Simulation summary

Crystal & Space group & System & Functional & Remark & Result & experiment \\
\hline
GeZr2O6 & I4/mmm & - & PBEsol & doubtful & electronic DOS in a window of about ±0.2 eV centered on the Fermi energy 0.018 states/eV per atom & - \\
AlRbSiO4 & P63, no. 173 & - & PBEsol & - & electron band mass 0.46 m_e & - \\
B3P2N & - & freestanding sheet & r2SCAN & - & average in-plane Young's modulus of the sheet 173.7 N/m & - \\
Y4Sb2S3 & P-43m, no. 215 & - & PBE & - & volume per atom 34.1 Å³/atom & - \\
Cs2Pb2Cl5Br & Cmmm & +1.5% shear strain between [010] and [100] & PBE0@PBE & - & theoretical bandgap energy 3.27 eV & - \\
OsBaSrO4 & I4mm, no. 107 & - & PBEsol & - & electronic DOS in a window of about ±0.2 eV centered on the Fermi energy 0.417 states/eV per atom & - \\
ordered ZnSe0.5Te0.5 & P2, no. 3 & - & MACE-MPA-0 (machine-learned potential) & - & volume per atom 24.0 Å³/atom & - \\
ordered K0.5Na0.5H2N & Pm, no. 6 & P = 3 GPa & PW91 & doubtful & orientationally averaged effective hole mass (harmonic average) 1.097 m_e & - \\
hafnium diselenide & P63/mmc, no. 194 & - & optB88-vdW & - & GH 17.00 GPa; Young's modulus (Voigt–Reuss–Hill average) 44.23 GPa; total energy relative to the octahedrally coordinated 1T polytype 191.2 meV per atom & - \\
GaN & P-6m2 & - & GFN1-xTB (tight binding) & - & volume per atom 11.7 Å³/atom & GaN (P63mc): volume 11.52 Å³/atom (diffraction) \\
scandium nitride & P63/mmc, no. 194 & - & r2SCAN & doubtful: it includes the strain energy of another functional's geometry & energy relative to the rock-salt phase 344.9 meV per atom & - \\
MoSSe & P-6m2 & -1.5% uniaxial strain along [11-20], other dimensions held & PBE+D3(BJ) & - & average nearest-neighbor distance 2.455 Å; minimum first-shell distance around S 2.404 Å; largest S–ligand distance in the first coordination shell 2.414 Å & - \\
WS2 & P63/mmc & -1.2% biaxial strain in the (0001) plane & GFN1-xTB (tight binding) & - & volume per atom 16.7 Å³/atom & unstrained WS2 (P63/mmc): volume 17.68 Å³/atom (diffraction) \\
Cd3S2Se & P3m1 & -2% biaxial strain in the (0001) plane & PET-MAD-S 1.6+D3(BJ) (machine-learned potential) & - & elastic strain energy 5.840 meV per atom; ⟨σ∥⟩ (tension positive) -1.812 GPa & - \\
1T-titanium diselenide & - & P = 1 GPa & PBE+D3(BJ) & - & volume per atom 20.1 Å³/atom & TiSe2 (P-3m1) at ambient pressure: volume 21.60 Å³/atom (diffraction) \\
AlIn5As6 & Cm, no. 8 & uniaxial strain ∥ [100]: +3%, transverse dimensions constant & r2SCAN & - & average nearest-neighbor distance 2.604 Å; minimum first-shell distance around In 2.632 Å; largest In–ligand distance in the first coordination shell 2.712 Å & - \\
Ag3Rb5 & P3m1, no. 156 & - & PBE & - & heat of formation 0.09 eV per atom & - \\
neodymium oxychloride & Cmme, no. 67 & - & WC & - & total magnetic moment per atom 0.00 μB/atom & - \\
PbMg3Se2Te2 & Cm & - & PBEsol & - & ρ 4.671 g cm⁻³; average nearest-neighbor distance 2.670 Å; a-axis lattice constant 15.73 Å; b lattice parameter 4.381 Å; lattice constant c 7.477 Å; conventional unit cell angle β 107.0 deg & - \\
NiPt & P4/mmm & on the lattice of NiFe & PBE & - & average nearest-neighbor distance 2.515 Å; average distance from the Pt site to its 12 nearest neighbors 2.520 Å & - \\
Pd4Au3Ag & C2/m & - & MACE-MPA-0 (machine-learned potential) & - & GH 42.33 GPa; Young's modulus (Voigt–Reuss–Hill average) 115.3 GPa; νH 0.362; longitudinal sound speed in the polycrystalline material 3.730 km/s; polycrystalline transverse sound velocity 1.736 km/s; Debye characteristic temperature from elastic data 228.1 K & - \\
tin monoxide & - & freestanding sheet & PBEsol & - & ionization energy 5.51 eV & - \\
ZnPb3Se4 & R-3m, no. 166 & - & LDA & doubtful: it includes the strain energy of another functional's geometry & heat of formation -0.43 eV per atom & - \\
MoNbSe4 & - & freestanding sheet & PBEsol & - & WF 5.56 eV & - \\
NaLiFe2F6 & Amm2 & +0.5% uniaxial strain along [100] & PBEsol & - & largest F–ligand distance in the first coordination shell 2.263 Å; mean lateral strain ε_lat -0.175 % & - \\
ordered Ge0.5Si2.5N4 & Pm, no. 6 & -1% [010] uniaxial strain & r2SCAN & - & a-axis lattice constant 7.673 Å; b lattice parameter 2.906 Å; lattice constant c 7.698 Å; ρ 3.626 g cm⁻³; average nearest-neighbor distance 1.734 Å; minimum first-shell distance around N 1.711 Å & - \\
cadmium metaarsenate & P-31m, no. 162 & (0001) plane strained biaxially by +1.5% & PBEsol & - & volume per atom 11.4 Å³/atom & unstrained CdAs2O6 (P-31m): volume 10.91 Å³/atom (293 K, diffraction) \\
Pt2Co3Fe5 & P4/mmm, no. 123 & lattice fixed to that of Fe5Co3Ni2 & r2SCAN & - & electronic DOS in a window of about ±0.2 eV centered on the Fermi energy 0.584 states/eV per atom; spin polarisation near the Fermi level -60.74 %; maximum site-projected spin moment 2.904 μ_B & - \\
Al4GeO8 & C2/m & - & HSE06 & - & theoretical bandgap energy 5.94 eV & - \\
GaB3N2P2 & Imm2, no. 44 & (010)-plane biaxial strain: +1.6%, cell clamped out of plane & GFN1-xTB (tight binding) & - & lowest q = 0 optical phonon frequency ν_opt (minus sign if imaginary) -193.0 cm^-1 & - \\
InSbTe3 & - & freestanding sheet, uniaxially strained by +2% along a shortest lattice vector & PBE+D3 & - & elastic strain energy 1.145 meV per atom; uniaxial membrane stress (negative in compression) 0.739 N/m & - \\
Sr2BiTaO6 & R-3 & +3% biaxial strain in the (0001) plane & PBEsol & - & volume per atom 15.3 Å³/atom & - \\